Formula; Space group; System; Theory; Remark; Result; experimental value
CuMoO4-III; P-1; -3% biaxial strain in the (010) plane; PBEsol; "not the ground state; doubtful: two programs disagree under PBEsol"; "near-Fermi-level density of states (DOS, window half-width ≈ 0.4 eV) 0.350 states/eV per atom; maximum site-projected spin moment 0.000 Bohr magnetons; total energy per atom referenced to zero strain 11.41 meV/atom; avg. in-plane stress (+ = tension) -5.817 GPa"; -
VCuZn6; P4/mmm; -; r²SCAN+rVV10; -; atomic volume 13.2 A^3/atom; -
Mg4S2SeTe; #99; -; DD-RSH-CAM; -; calculated smallest direct gap 2.928 eV; -
GaBrI2; #8; fixed AlBrI2 cell; PET-OMAD-S+D3(BJ) (machine-learned potential); without LO-TO splitting; highest-frequency Γ mode without LO–TO splitting 291 cm^-1; -
Al2InScN4; #166; -; r2SCAN; doubtful: the k-mesh, or the interpolation on it, may be too coarse; "Tr(κ_L)/3 at room temperature 11.19 W/m-K; lattice thermal conductivity parallel to c (300 K) 7.560 W/m-K; κ_l,avg (300 K, no isotope scattering) 11.20 W/m-K"; -
TiHfN2S; #107; -; PBEsol; -; bulk modulus B 137 GPa; -
HgLaMg2P3; #194; uniaxially strained by +1.2% along [11-20]; HSE06; -; calculated band gap 0.50 eV; -
CaAgTeCl; R-3m; -; LDA; -; atomic volume 24.6 A^3/atom; -
L12 Pt3Fe; -; uniaxial strain ∥ [110]: +3%, transverse dimensions constant; AM05; not the ground state; magnetic moment 1.09 Bohr magnetons per atom; unstrained Fe0.25Pt0.75 (alloy, Fm-3m): saturation moment per atom = 0.94 μB (4.2 K, magnetization)
ZnAl2SnO6; P-3m1; +0.8% biaxial strain in the (0001) plane; PBE0; -; calculated smallest direct gap 1.197 eV; -
Au2GaScO6; #10; -; r2SCAN; -; enthalpy of formation -1.52 eV/atom; -
TaHfYO6; #102; -; r2SCAN; -; "volumetric mass density 7.761 g/cm3; average distance from each atom to its closest neighbor 2.030 Å; lattice parameter a 4.886 Å; lattice constant c 9.755 Å; mean bond length between the Y site and its 6 nearest neighbours 2.252 Å"; -
Mg3BN3; P4/mmm; +0.8% biaxial strain in the (001) plane; optB88-vdW; -; atomic volume 11.1 A^3/atom; unstrained Mg3BN3 (P63/mmc): volume = 12.46 Å³/atom (diffraction)
Al4CdAs4S; #160; +1% isotropic strain within the (10-10) plane; r2SCAN; without LO-TO splitting; highest-frequency Γ mode without LO–TO splitting 448 cm^-1; -
Ni2PdRhGe2; #99; -; HSE06; -; atomic volume 13.0 A^3/atom; -
Bi3O4Br; #123; -; MACE-MPA-0 (machine-learned potential); -; atomic volume 18.9 A^3/atom; Bi3O4Br (Pnna): volume = 19.23 Å³/atom (diffraction)
CaAu4Ag2; I4/mmm; -; WC; -; enthalpy of formation -0.34 eV/atom; -
zinc oxide (ZnO); #186; biaxially strained by +1% in the (11-20) plane, cell otherwise fixed; r²SCAN+D4; -; "total energy per atom referenced to zero strain 2.418 meV/atom; avg. in-plane stress (+ = tension) 3.241 GPa"; -
barium thioaluminate (BaAl2S4); #97; -; optB88-vdW; -; "second-order elastic constant C13 18.41 GPa; second-order elastic constant C33 104.3 GPa; second-order elastic constant C44 20.97 GPa; VRH Poisson's ratio 0.256; longitudinal wave velocity of the polycrystalline aggregate 4.711 km/s; polycrystalline transverse sound velocity 2.698 km/s"; -
RuLaGe2; #166; fixed LaNiGe2 cell; PET-OMat-S (machine-learned potential); -; lowest zone-center optical phonon frequency (negative if imaginary) 120.2 cm^-1; -
IrTiSi2; #26; -; r2SCAN; -; enthalpy of formation -0.55 eV/atom; -
Al5N2PAs2; R3m; -; PBE0; -; calculated band gap 0.62 eV; -
V6CN2; #149; fixed Ta6CN2 cell; r2SCAN; doubtful; electrical resistivity at 300 K 195.9 μΩ cm; -
In2CuO4; I4/mmm; -; PBEsol; -; enthalpy of formation -0.91 eV/atom; -